Calculations on orthorhombic LuCl3 (lutetium chloride) (space group Pnma) with r2SCAN+D4 yield an average volume per atom of 23.8 A^3/atom. Experiment gives Gd3SbO3 (C2/m) a volume of 19.30 Å³/atom (293 K, diffraction). Calculations on Gd3SbO3 (space group C2/m) with r2SCAN yield an average volume per atom of 19.3 A^3/atom. Calculations on HgPt2I6 (space group P-1) with r2SCAN+rVV10 yield an average volume per atom of 35.2 A^3/atom. With PBE, we obtain for tetragonal magnesium iridium zinc boride Mg2Ir5ZnB2 (space group P4/mbm) an average volume per atom of 13.2 A^3/atom. With r2SCAN+rVV10, we obtain for triclinic KAlH4P4O14 (space group P-1) an average volume per atom of 10.9 A^3/atom. With r2SCAN+U, we obtain for VMoF5 (space group C2/c) an average volume per atom of 17.3 A^3/atom. With r2SCAN+rVV10, we obtain for tetragonal potassium fluoride K15F16 (space group I4/m) (no spin) an average volume per atom of 20.4 A^3/atom. Calculations on cubic Rb2NaAsF6 (space group Fm-3m) with r2SCAN yield an average volume per atom of 16.1 A^3/atom. With r2SCAN, we obtain for RhSbO4 (space group P2/c) an average volume per atom of 11.0 A^3/atom. Calculations on Bi4B4O3F6 (space group R32) (no spin) with r2SCAN+rVV10 yield an average volume per atom of 18.3 A^3/atom. Calculations on monoclinic ZnGe5As2 (space group P2) with r2SCAN+rVV10 yield an average volume per atom of 22.5 A^3/atom. Calculations on CsPbO(CO3) (space group C2) with r2SCAN yield an average volume per atom of 23.9 A^3/atom. Calculations on cubic cesium rubidium scandium bromide Cs2RbScBr6 (space group Fm-3m) with r2SCAN+rVV10 yield an average volume per atom of 38.9 A^3/atom. With r2SCAN, we obtain for Ho3Mg3PdIn2 (space group P-62m) an average volume per atom of 23.8 A^3/atom. Calculations on rhombohedral potassium lithium phosphide K3Li3P2 (space group R-3m) with r2SCAN+rVV10 yield an average volume per atom of 26.2 A^3/atom. With r2SCAN+U, we obtain for inverse spinel Co2VO4 (space group Imma) an average volume per atom of 10.6 A^3/atom.